Simulation summary

## zinc-blende SiGe (F-43m)
DFT (PBEsol) results
V/N: 21 Å3/atom

## BaPd2PSb (P4mm)
DFT (PBE) results
average DOS within approximately ±0.2 eV of the Fermi level: 0.361 states/eV per atom

## LiMgSn (P6_3/mmc)
DFT (r2SCAN) results
average DOS within approximately ±0.2 eV of the Fermi level: 0.401 states/eV per atom

## Ge6O (P-31m), at 10 GPa
DFT (PBEsol) results
V/N: 15 Å3/atom

## In3P2As (P3m1)
PBE+D3(BJ) results
remark: doubtful: it includes the strain energy of another functional's geometry
ΔH_f: -0.2 eV per atom

## MgZnO2 (P4/mmm), -0.8% uniaxial strain along [110]
DFT (PBE) results
strain-induced change in total energy: 0.378 meV per atom
σ_uniaxial (tensile > 0): -1.409 GPa

## Sn3SiO8 (R-3), +3% biaxial strain in the (10-10) plane, other dimensions held
rigid-ion Morse (force field) results
strain-induced change in total energy: 30.51 meV per atom
average of the two in-plane principal stresses (tension taken as positive): 14.62 GPa

## InSe, sheet, +1% biaxial strain in its plane
DFT (LDA) results
ionization potential (IP): 5.6 eV

## Pd3P2S8 (P-3m1)
DFT (LDA) results
hole effective mass (harmonic mean over directions): 1.210 mₑ

## ZrSb2 (Fddd), -1.5% biaxial strain in the (100) plane
DFT (PBE) results
V/N: 23 Å3/atom
measured: unstrained ZrSb2 (Pnnm): volume 24.13 Å³/atom (diffraction)

## Fe2O3 (R-3c), -3% biaxial strain in the (0001) plane, other dimensions held
DFT (r2SCAN) results
net spin moment: 0.4 Bohr magnetons per atom
measured: unstrained Fe2O3 (α (hematite), R-3c): saturation moment per atom 0.002 μB (in a saturating field, along perpendicular to [111], weak ferromagnetic moment of canted antiferromagnet)

## ScNbO4 (P-4m2), at 15 GPa
DFT (PBE) results
relative change in volume ΔV/V_0: -7.368 %